DFT results

formula  space group  system  observed  theory  remark  result
NbO-type tungsten mononitride  -  (110) surface, t_film = 6.7 Å  WN (phase not stated): work function 5 eV (capacitor top electrode material)  HSE06  -  work function 3.42 eV
La2Au4ZnGa3  P-4m2  Li substituting for Ga (5-fold site), 1 in 12  -  HISS  -  DOS within ~0.4 eV of E_F 0.446 states/eV per atom
Ga2 Se1 Te1  Pnma  -  GaTe0.5Se0.5 (alloy, monoclinic, C2/m): band gap 1.8 eV (nanostructure, photoluminescence)  HISS+SOC  -  theoretical electronic band gap 1.56 eV
Cu5 O8  F-43m  -  -  LDA  doubtful: it includes the strain energy of another functional's geometry  formation energy -0.51 eV/atom
TaW4Mo4  I4/mmm  -  -  PET-OMat-S (machine-learned potential)  -  lowest zone-centre optic mode frequency (negative when imaginary) 114.5 1/cm
Ge3 Sn4  P1  neutral Ge vacancy (site 6 of 6), periodic cell with 28 atoms  -  PBEsol  -  DOS within ~0.4 eV of E_F 0.318 states/eV per atom
Bi2 Ga1 Hf3 Zr3  P-62m  -  -  SCAN  -  formation energy -0.52 eV/atom
F1 Nb1 O4 Zr1  P222_1  N-for-O substitution (next to 1 Nb), substitution level 1/16  -  LDA  -  M_tot per cell 1 μ_B; largest on-site spin moment 0.686 μ_B
Sc4InAlN6  P3m1  O substituting for N (site 1 of 6), 1 in 24  -  HSE06  doubtful: it includes the strain energy of another functional's geometry  energy of substitution -2.61 eV
Mo1 S6 W1 Zr1  -  neutral Mo antisite on the S site (next to 2 Mo and 1 W) in a sheet, periodic cell with 27 atoms  -  HISS  doubtful  theoretical widest gap in the density of states around E_F 0.357 eV
Sc2TaNbO8  P2  neutral O vacancy (site 4 of 4), 24-atom cell, from the pure elements  -  PBEsol  -  defect formation enthalpy ΔH_f 6.74 eV
C1 N2 Nb2 Zr1  P-3m1  (10-10) surface, t_film = 10.9 Å  -  TM  -  theoretical electronic band gap 0.00 eV
Nb1 Ru3 Si2  P4/mmm  neutral Nb antisite on the Ru site (13-fold site), periodic cell with 24 atoms  -  r²SCAN  -  DOS within ~0.4 eV of E_F 0.454 states/eV per atom
C1 Ge5 Si4 Sn2  R3  -  -  GFN1-xTB (tight binding)  -  polycrystalline shear modulus in the Voigt-Reuss-Hill approximation 15.99 GPa; Young's modulus (Voigt–Reuss–Hill average) 44.81 GPa; elastic stiffness c11 113.4 GPa; elastic stiffness c12 53.49 GPa; elastic stiffness c13 52.71 GPa; elastic stiffness c33 136.7 GPa
Ba1 Co2 Ga5  Immm  (100) surface, t_film = 8.1 Å  -  HSE06  doubtful  DOS within ~0.2 eV of E_F 0.448 states/eV per atom
Ca5 S4 Se1  C2/m  (100) surface, t_film = 11.6 Å  -  PBEsol  -  E_vac − E_CBM 2.66 eV
Mg1 Te3 Zn2  Cmc2_1  neutral Mg antisite on the Zn site (site 1 of 2), periodic cell with 24 atoms  -  HSE06  -  theoretical widest gap in the density of states around E_F 2.511 eV; theoretical highest occupied to lowest unoccupied eigenvalue gap 2.511 eV
Nb1 Ta5 Ti2  I4/mmm  neutral Ta antisite on the Nb site, vs. pure elements, 32 atoms/cell  -  MACE-MPA-0 (machine-learned potential)  -  defect formation enthalpy ΔH_f 0.01 eV
Bi1 In1 Ni2  P-6m2  Sb-for-Bi substitution (site 1 of 2), substitution level 1/9  -  r2SCAN+SOC  doubtful: it includes the strain energy of another functional's geometry  energy of substitution -0.84 eV
As2 Ga2 In3 Sb3  I-4m2  (100) surface, t_film = 6.6 Å  -  HISS  doubtful: it includes the strain energy of another functional's geometry  surface formation energy 0.58 J/m2
Al4 As1 Ga2 N5  Cm  O-for-N substitution (site 2 of 5), substitution level 1/10  -  PBEsol  -  energy of substitution -2.36 eV
BaRuIrGe2  I-4m2  (100) surface, 12.8 Å film  -  vdW-DF2  doubtful: it includes the strain energy of another functional's geometry  surface formation energy 1.12 J/m2
Ag3 In1  I4/mmm  (100) surface, t_film = 8.3 Å  -  optB88-vdW  -  work function 4.29 eV
C1 S1 V2  P6_3/mmc  Zr-for-vanadium substitution, substitution level 1/16  -  HSE06  -  DOS within ~0.4 eV of E_F 0.269 states/eV per atom
Al4 In2 N3 P3  P1  Sn-for-In substitution (site 1 of 2), substitution level 1/4  -  MS-PBEl  -  DOS within ~0.4 eV of E_F 0.131 states/eV per atom
C3 Sc4  I-43d  Mn-for-Sc substitution, substitution level 1/16  -  PBEsol+SOC  -  M_tot per cell 3.998 μ_B; largest on-site spin moment 2.858 μ_B; maximum magnitude of the site-projected orbital moment 0.021 μ_B
Co1 Ge1 Nb1  Pnma  (100) surface, t_film = 9.4 Å  -  PET-OMat-S (machine-learned potential)  -  surface formation energy 2.47 J/m2
Ni2B  Pnma  (001) surface, 6.2 Å film  -  r²SCAN  -  DOS within ~0.2 eV of E_F 0.530 states/eV per atom
NdTeCl  P4/nmm  (001) surface, 8.0 Å film  -  PBEsol  -  theoretical electronic band gap 0.21 eV
InAl3As3Sb  Cm  (010) surface, 10.4 Å film  -  mBEEF  doubtful: it includes the strain energy of another functional's geometry  surface formation energy 0.67 J/m2
Cu2 Rh1 Sc1  P4/mmm  -  -  r²SCAN  -  unit-cell edge length a 3.708 Å; lattice parameter c 4.054 Å
sodium hexafluoroiridate(IV)  P-31m  neutral Na vacancy, vs. pure elements, 27 atoms/cell  -  HSE06  doubtful: it includes the strain energy of another functional's geometry  defect formation enthalpy ΔH_f 4.75 eV